First-principles data

Q: What does hybrid DFT (HSE06) give for CuCaSF in P4/nmm?
A: The theoretical bandgap is 2.81 eV.

Task: estimate the r²SCAN+U result for MnRb4F6 in I4/mmm.
Answer: E_f -2.95 eV atom⁻¹

Q: What does DFT (r2SCAN) give for PbHgPd in I4/mmm?
A: The E_f is -0.21 eV atom⁻¹.

Q: What does DD-r²SCANH with spin-orbit coupling give for AuLi3O3 in C2/m?
A: The difference between the lowest direct and fundamental band gaps (E_dir − E_g) in DD-r2SCANH is 0.09 eV.

Q: What does DFT (r2SCAN) give for Ca2LiSi in P6_3/mmc?
A: The volume is 24.0 Å^3/atom.

Task: estimate the r²SCAN+rVV10 result for AgLiRb2Cl6 in I4/mmm.
Answer: net spin moment 0.00 μ_B/atom

Q: What does r²SCAN+rVV10 give for CdSb in Pbca?
A: The volume is 28.8 Å^3/atom.
In experiments on it, the volume is 28.46 Å³/atom (diffraction).

Q: What does DFT (r2SCAN) give for the (10-10) surface of C14 YOs2 in P63/mmc?
A: The electron work function is 3.12 eV.

Q: What does r²SCAN+rVV10 give for NbKO2 in Cm?
A: The ρ_calc is 5.23 g/cm³, the decomposition energy (negative if stable) is 117 meV atom⁻¹ and the E_coh is 5.62 eV atom⁻¹.

Q: What does DFT (r2SCAN) give for PtOsW in Pnma?
A: The net spin moment is 0.00 μ_B/atom.

Task: estimate the DFT (r2SCAN) result for FeSbSe in P2_1/c.
Answer: bulk modulus 118 GPa

Q: What does r²SCAN+rVV10 give for CrInRbSe3 in C2/m?
A: The highest magnetic moment on any atom is 2.99 μB, the magnetisation μ_0M is 0.00 T and the lowest energy among non-FM spin configurations, referenced to FM is -3 meV per magnetic atom.

Q: What does DFT (PBE) give for half-Heusler FeTiSb?
A: The E_f is -0.36 eV atom⁻¹.

Task: estimate the DFT (r2SCAN) result for Be2B6ON6 in R-3m (no spin).
Answer: E_f -1.18 eV atom⁻¹

Task: estimate the r²SCAN+rVV10 result for Ca2BC3N3 in Cm.
Answer: ρ_calc 2.13 g/cm³, decomposition energy (negative if stable) 562 meV atom⁻¹ and E_coh 5.73 eV atom⁻¹

Task: estimate the hybrid DFT (HSE06) result for HfO2 in P-43m.
Answer: theoretical smallest direct gap 6.11 eV, ρ_calc 10.66 g/cm³ and decomposition energy (negative if stable) 59 meV atom⁻¹
In the lab, HfO2 (phase not stated) shows a smallest direct gap of 5.9 eV and a density of 10.01 g/cm³.

Task: estimate the PBE+U result for Ni2AsO4F in I4_1/amd.
Answer: ρ_calc 4.56 g/cm³

Task: estimate the DFT (r2SCAN) result for Mn5MgAs4 in Aea2.
Answer: ρ_calc 4.62 g/cm³ and E_coh 3.42 eV atom⁻¹

Q: What does DFT (r2SCAN) give for Mo2CoB2 in Immm?
A: The net spin moment is 0.00 μ_B/atom.

Task: estimate the r²SCAN+rVV10 result for Cs3GaTe3 in P-62m.
Answer: net spin moment 0.00 μ_B/atom

Task: estimate the DFT (r2SCAN) result for Pt2MnSi in I4/mmm.
Answer: volume 14.3 Å^3/atom

Q: What does hybrid DFT (HSE06) give for Bi5HfLa3 in P6_3/mcm?
A: The theoretical bandgap is 0.00 eV.

Q: What does r²SCAN+rVV10 give for red bronze Mo3KO9 in C2/m?
A: The bulk modulus is 55 GPa.

Task: estimate the hybrid DFT (HSE06) result for Sc2Se2S in Pmmm.
Answer: volume 23.6 Å^3/atom

Task: estimate the DFT (r2SCAN) result for Ir3Sc3Si2B in P-62m.
Answer: volume 14.7 Å^3/atom

Task: estimate the r²SCAN+rVV10 result for TcReCl8 in Pc.
Answer: highest magnetic moment on any atom 1.62 μB and magnetisation μ_0M 0.00 T

Task: estimate the DFT (r2SCAN) result for Zr2As in P63/mmc.
Answer: ρ_calc 7.36 g/cm³, E_coh 5.46 eV atom⁻¹ and DOS at E_F 0.93 per eV per atom

Task: estimate the DFT (PBE) result for InIrTaLi in F-43m.
Answer: ρ_calc 12.80 g/cm³ and E_coh 5.25 eV atom⁻¹

Q: What does r²SCAN+rVV10 give for Ni2TaTe2S in P21/m?
A: The E_f is -0.51 eV atom⁻¹.

Task: estimate the r²SCAN+rVV10 result for VAg2LiO4 in I-4.
Answer: volume 12.9 Å^3/atom

Q: What does r²SCAN+rVV10 give for CsIO2 in Amm2?
A: The theoretical bandgap is 0.88 eV.

Q: What does the Bethe-Salpeter equation (on r²SCAN's bands, from G0W0's gap) give for TaK3S4 in I-43m (gap: G0W0)?
A: The theoretical lowest dipole-allowed excitonic transition energy (using the G_0W_0 gap) is 3.61 eV.